DFT results

Q: What does PBE give for CuZr2Sb3 (space group No. 115)?
A: The near-Fermi-level density of states (DOS, window half-width ≈ 0.4 eV) is 0.551 states/eV per atom.

Q: What does r2SCAN give for a neutral C vacancy in Nb3CN2 (space group No. 187) (24-atom cell, μ_i = μ_i(pure element))?
A: The formation energy is 2.06 eV.

Q: What does r2SCAN give for Bi replacing Ge in GeSi7 (space group No. 146) (substituted fraction x = 1/4)?
A: The lattice constant a is 9.535 Å, the c lattice constant is 5.790 Å, the average distance from the dopant site to its 4 nearest neighbors is 2.687 Å and the ΔV/V (per-atom volumes) is 2.039 %.

Q: What does HSE06@PBE give for the (11-20) face of Ga2AlP3 (space group No. 156) (5.7 Å thick)?
A: The ionization energy is 5.95 eV.

Q: What does PET-OMAD-S+D3(BJ) (machine-learned potential) give for cubic perovskite barium metastannate?
A: The G_VRH is 100.7 GPa, the aggregate Young's modulus Y (VRH) is 249.1 GPa, the single-crystal elastic constant C11 is 299.1 GPa, the single-crystal elastic constant C12 is 87.49 GPa, the single-crystal elastic constant C44 is 97.39 GPa and the ν_VRH is 0.237.
Measurements on it find a shear modulus of 99.9 GPa (cubic, ceramic), a Young's modulus of 244 GPa (powder, ultrasonic pulse-echo) and a Poisson's ratio of 0.22 (cubic, ceramic).

Q: What does PBE give for Ga2Al2NAs2P (space group No. 8)?
A: The crystallographic density D_x is 4.212 g cm⁻³, the average nearest-neighbor distance ⟨d_NN⟩ is 2.159 Å, the lattice constant a is 10.62 Å, the length of lattice vector b is 7.590 Å, the c lattice constant is 7.596 Å and the interaxial angle β in the conventional cell is 90.12 deg.

Task: estimate the MACE-MPA-0 (machine-learned potential) result for SrPb3 (space group Pm-3m).
Answer: ΔE_f -0.35 eV atom⁻¹

Task: estimate the PET-OMAD-S+D3(BJ) (machine-learned potential) result for Y4ScInN6 (space group No. 8).
Answer: cell volume per atom 13.2 A^3/atom

Q: What does PBEsol give for a neutral O vacancy (next to 1 Hf and 1 Zr) in Ba2HfZrO6 (space group No. 123) (30-atom supercell)?
A: The theoretical largest energy gap near the Fermi level is 2.720 eV and the theoretical occupied-unoccupied gap is 0.253 eV.

Task: estimate the PBE result for neutral H in an interstitial position in Mo6SnS8 Chevrel phase (30-atom supercell) (remark: doubtful).
Answer: near-Fermi-level density of states (DOS, window half-width ≈ 0.4 eV) 0.401 states/eV per atom

Task: estimate the PBE result for beta-gallium sesquioxide.
Answer: ΔE_f -1.84 eV atom⁻¹
Experiment gives Ga2O3 (C2/m) a formation enthalpy of -1089.1 kJ/mol (β, monoclinic).

Task: estimate the LDA result for the (110) face of FeAl (iron monoaluminide) (space group No. 221) (4.1 Å thick).
Answer: magnetization M 1.14 μB per atom

Q: What does PBE give for the (100) face of Sr4Bi2O (space group No. 139) (5.1 Å thick)?
A: The specific surface energy is 0.54 J/m2.

Q: What does WC give for Hf substituting for Sc in ScOs2 (space group P63/mmc) (1 in 12) (remark: doubtful: it includes the strain energy of another functional's geometry)?
A: The substitution energy is -0.01 eV.

Task: estimate the HSE06 result for the (010) face of BaSbCl (space group No. 9) (5.3 Å thick) (remark: doubtful: the cells may differ in a second way, such as a distortion that only some of them made, so their differences needn't come from the stated change).
Answer: ionization energy 4.37 eV

Task: estimate the PBEsol result for the (001) face of Cu (copper) (19.6 Å thick).
Answer: work function Φ 4.66 eV
In the lab, it shows a work function of 4.59 eV (fcc, single crystal, (001) face).